DFT results

alpha-trisilicon tetranitride (P31c, no. 159) by HSE06 → computed largest spacing between adjacent energy levels near the Fermi level 6.065 eV, computed ε(lowest unoccupied) − ε(highest occupied) 6.065 eV; vs measured: optical gap 5.6 eV (powder, diffuse reflectance edge)
TaMnIrAl(110) slab (F-43m, no. 216), 6.4 Å thick film by LDA (remark: doubtful) → computed energy gap 0.0 eV